When Ga3AlIn2N6 (P31m) (uniaxial strain ε = +3% along [1-100]) is calculated with DFT (PBEsol), the average volume per atom is 12.6 Å³/atom.
When Ho6Hf3Fe4P (P6_3/mmc) is calculated with DFT (PBE), the average volume per atom is 20.8 Å³/atom.
When CuAl (Pm-3m) is calculated with r2SCAN meta-GGA, the average volume per atom is 12.9 Å³/atom. In the lab, CuAl (C2/m) shows a volume of 14.03 Å³/atom (diffraction).
We ran MACE-MPA-0 (machine-learned potential) on Pt4GeSi3 (Pm) (-0.5% uniaxial strain along [010]) and found that its average volume per atom is 15.5 Å³/atom.
When KLiNb2O6 (R3) is calculated with WC, the average volume per atom is 15.3 Å³/atom.
When In2GaSb2As (Imm2) is calculated with r2SCAN meta-GGA, the average volume per atom is 30.7 Å³/atom.
When PtCu3 (Pm-3m) is calculated with DFT (PBEsol), the average volume per atom is 12.3 Å³/atom.
We ran SevenNet-0 (machine-learned potential) on W2Co2CS (Pmn2_1) (uniaxial strain ε = +2% along [010]) and found that its average volume per atom is 11.6 Å³/atom.
When Hf2Zr2NbC3N2 (Imm2) (-4.5% biaxial strain parallel to (100)) is calculated with DFT (PBEsol), the average volume per atom is 11.1 Å³/atom.
When Mg2SnGeO6 (R3) is calculated with MACE-MPA-0+D3(BJ) (machine-learned potential), the average volume per atom is 10.5 Å³/atom.
We ran PET-OMAD-S (machine-learned potential) on Ru6Ge2Si (P-6) and found that its average volume per atom is 13.8 Å³/atom.
When Ta2W3 (Fmmm) (uniaxial strain ε = -1% along [100]) is calculated with PET-OMat-S (machine-learned potential), the average volume per atom is 16.9 Å³/atom.
We ran DFT (PBEsol) on MgLa4P4O (P-43m) and found that its average volume per atom is 23.8 Å³/atom.
When SrCaZrTiO6 (P-42c) is calculated with PET-OMAD-S (machine-learned potential), the average volume per atom is 12.3 Å³/atom.
When NbSn2S5Se (P3m1) is calculated with PBE+D3(BJ), the average volume per atom is 21.6 Å³/atom.
When Mo3ReS8 (P-6m2) (-1.5% biaxial strain parallel to (0001)) is calculated with GFN1-xTB (tight binding) (remark: doubtful: it relaxed to a cell whose proportions differ from the given one's by over 8%), the average volume per atom is 17.3 Å³/atom.
We ran DFT (PBEsol) on SnGe (P6_3/mmc) (remark: doubtful: it relaxed to a cell whose proportions differ from the given one's by over 8%) and found that its average volume per atom is 24.8 Å³/atom.
When K2Te (Fm-3m) is calculated with PET-OMAD-S (machine-learned potential), the average volume per atom is 44.2 Å³/atom. As measured, it has a volume of 46.50 Å³/atom (diffraction).
When Sc2GaAlO6 (Cm) is calculated with r2SCAN+D3(BJ)-ATM, the average volume per atom is 10.9 Å³/atom.
We ran SevenNet-l3i5 (machine-learned potential) on Cu2PbO2 (C2/c) and found that its average volume per atom is 15.8 Å³/atom. As measured, Cu2PbO2 (C2/c) has a volume of 15.08 Å³/atom (diffraction).
When Cd3Zn3S5Se (P3m1) (uniaxial strain ε = +3% along [11-20]) is calculated with DFT (PBEsol), the average volume per atom is 22.7 Å³/atom.
When Cd2TiSnO6 (R3) (+2% biaxial strain parallel to (0001)) is calculated with r2SCAN meta-GGA, the average volume per atom is 12.8 Å³/atom.
When Mn2AlB2 MAB phase (uniaxial strain ε = -2.4% along [100]) is calculated with CHGNet 0.3.0 (machine-learned potential), the average volume per atom is 9.2 Å³/atom. In the lab, unstrained Mn2AlB2 (Cmmm) shows a volume of 9.35 Å³/atom (diffraction).
When LiOH (P4/nmm) is calculated with r2SCAN+D4, the average volume per atom is 8.4 Å³/atom. As measured, it has a volume of 9.08 Å³/atom (diffraction).
When Ba2Zr2Ti3O12 (R-3) (uniaxial strain ε = +1.5% along [11-20]) is calculated with SevenNet-l3i5+D3(BJ) (machine-learned potential), the average volume per atom is 12.9 Å³/atom.
When In6Sb5Bi (P-4m2) is calculated with optB88-vdW, the average volume per atom is 37.6 Å³/atom.
When In3AlAs4 (R3m) (-1.5% biaxial strain parallel to (0001)) is calculated with DFT (PBEsol), the average volume per atom is 26.7 Å³/atom.
When HfTiCSi (Pmn2_1) (+1.2% biaxial strain parallel to (001)) is calculated with PET-OMAD-S (machine-learned potential), the average volume per atom is 13.4 Å³/atom.
When PbAl2ZrO6 (P4/mmm) is calculated with r2SCAN meta-GGA, the average volume per atom is 10.2 Å³/atom.
When InGaS3 (R3c) (+1.5% biaxial strain parallel to (0001)) is calculated with DFT (PBEsol), the average volume per atom is 20.2 Å³/atom.
We ran r2SCAN meta-GGA on Hf2ZrO6 (Immm) and found that its average volume per atom is 10.8 Å³/atom.
When ZrNbCN (Pmm2) is calculated with r2SCAN meta-GGA, the average volume per atom is 12.1 Å³/atom.